Simulation summary

When PbTiO3 (#11) is calculated with AM05, the volume is 15.9 Å³ per atom. Experimentally, PbTiO3 (P4mm) has a volume of 12.63 Å³/atom (diffraction).
We ran BEEF-vdW on Fe5Hg (#65) and found that its magnetic moment is 2.07 μB per atom.
We ran PBEsol on Rh4Zn3Bi (I4/mmm) and found that its density of states within about 0.2 eV of the Fermi level is 0.251 states/eV per atom, its shear modulus (Hill average) is 71.07 GPa, its Young's modulus (Hill average) is 189.1 GPa, its elastic constant C11 is 289.8 GPa, its elastic constant C12 is 117.5 GPa and its elastic constant C13 is 146.2 GPa.
When Sc3Ag3Te2Se4 (#12) (+1.12% shear strain between [001] and [010]) is calculated with PBEsol, the energy relative to the unstrained cell is 0.169 meV/atom and the shear stress is 0.217 GPa.
When V2Ta3Nb2C7 (#160) (+2.4% uniaxial strain along [0001], other dimensions held) is calculated with r2SCAN, the mean distance to the nearest neighbour is 2.198 Å, the shortest distance from V to its first shell of neighbours is 2.140 Å and the longest distance from V to its first shell of neighbours is 2.181 Å.
We ran HSE06 on Na3TeF (#221) (+1% biaxial strain in the (001) plane) and found that its theoretical band gap is 2.99 eV.
We ran vdW-DF-cx on MgSiN2 (Cm) (on the lattice of MgGeN2) and found that its theoretical band gap is 2.18 eV. As measured, unstrained MgSiN2 (Pna21) has a band gap of 5.6 eV (X-ray emission and absorption).
When GaAl2P3 (#156) (+1.6% uniaxial strain along [0001]) is calculated with WC, the theoretical smallest direct gap is 1.991 eV.
When Mo2O2ICl7 (#1) (at 0.5 GPa) is calculated with GLLB-SC, the theoretical band gap is 1.15 eV.
When Sn6Si3C (#119) is calculated with SG4, the volume is 25.5 Å³ per atom.
We ran r2SCAN-L on Rb2Ag6SnGe (#160) and found that its theoretical band gap is 0.00 eV.
We ran vdW-DF2 on ZnN6 (#5) (at 4 GPa) and found that its hole mass (harmonic mean over directions) is 3.113 m_e and its median energy of the optical transitions is 5.644 eV.
We ran HSE06 on W2Pd3Pt3 (#21) and found that its volume is 14.8 Å³ per atom.
When hexagonal ZrO (+1.5% biaxial strain in the (0001) plane, other dimensions held) is calculated with HSE06, the density of states within about 0.2 eV of the Fermi level is 0.025 states/eV per atom.
When cubic BaTiO3 (at 4 GPa) is calculated with LDA, the electron effective mass is 0.54 electron masses. Measurements on BaTiO3 (P4mm) at ambient pressure find an electron mass of 6.5 m_e.
We ran optPBE-vdW on RbKMg2BiSb (Aem2) and found that its volume is 34.4 Å³ per atom.
We ran r2SCAN on Ga4AlSb2As3 (#44) and found that its electron effective mass is 0.05 electron masses.
We ran PBEsol on W5Ni4 (#139) and found that its density is 15.96 g/cm³, its mean distance to the nearest neighbour is 2.585 Å, its lattice constant a is 8.220 Å, its lattice constant c is 3.553 Å and its mean distance from the W site to its 12 nearest neighbours is 2.681 Å.
When Ca2CuGa3Al4 (P-4m2) is calculated with WC, the formation energy is -0.32 eV per atom.
When Nb2CoCu (#139) (+3% uniaxial strain along [110], other dimensions held) is calculated with r2SCAN, the density of states within about 0.2 eV of the Fermi level is 0.910 states/eV per atom, the energy relative to the unstrained cell is 12.88 meV/atom and the uniaxial stress, positive in tension is 8.959 GPa.
When RbLiH2Br2Cl2 (C2) (+2.4% uniaxial strain along [010]) is calculated with HSEsol, the theoretical smallest direct gap is 5.574 eV.
When Fe6InGa3Al2 (#8) is calculated with PBEsol+SOC, the density of states within about 0.4 eV of the Fermi level is 1.043 states/eV per atom, the largest spin moment on one atom is 1.793 μB and the largest orbital moment on one atom, in size is 0.063 μB.
We ran PBEsol on AuSbO2 (#12) and found that its mean distance from the Sb site to its 6 nearest neighbours is 2.387 Å.
We ran HSE06 on CaSb (P63/mmc) (+1.5% biaxial strain in the (0001) plane) and found that its theoretical band gap is 0.00 eV.
When VAu5Ag2 (I4/mmm) is calculated with r2SCAN+rVV10, the density of states within about 0.2 eV of the Fermi level is 0.492 states/eV per atom, the spin polarisation near the Fermi level is 38.15 %, the largest spin moment on one atom is 2.514 μB and the orbital moment of the most magnetic element is 0.039 μB.
When TaPd2Ni (#139) is calculated with EAM (force field) (remark: doubtful: it relaxed to a cell whose proportions differ from the given one's by over 8%; without LO-TO splitting), the highest zone-center phonon is 221 cm⁻¹.
We ran PBEsol on Pb3SnSe2Te2 (#99) and found that its hole mass (harmonic mean over directions) is 0.146 m_e.
We ran HSE06 on CsMg3ZnPAs2 (#25) and found that its theoretical smallest direct gap is 1.779 eV, its hole mass (harmonic mean over directions) is 0.440 m_e and its median energy of the optical transitions is 4.764 eV.
We ran r2SCAN on ScCoGeC (#26) and found that its density is 5.494 g/cm³, its mean distance to the nearest neighbour is 2.008 Å, its lattice constant a is 3.558 Å, its lattice constant b is 5.276 Å, its lattice constant c is 18.21 Å and its mean distance from the Ge site to its first shell of neighbours is 1.998 Å.
We ran rev-vdW-DF2 on Sc3SbSTe5 (R3m) and found that its volume is 28.9 Å³ per atom.
When Ge2Pb9C5 (R3m) is calculated with r2SCAN, the density is 9.594 g/cm³, the mean distance to the nearest neighbour is 2.381 Å, the lattice constant a is 3.336 Å, the lattice constant c is 111.5 Å and the mean distance from the Pb site to its first shell of neighbours is 2.779 Å.
When La2FeScSe6 (#225) is calculated with MACE-MPA-0 (machine-learned potential) (remark: without LO-TO splitting), the highest zone-center phonon is 288 cm⁻¹.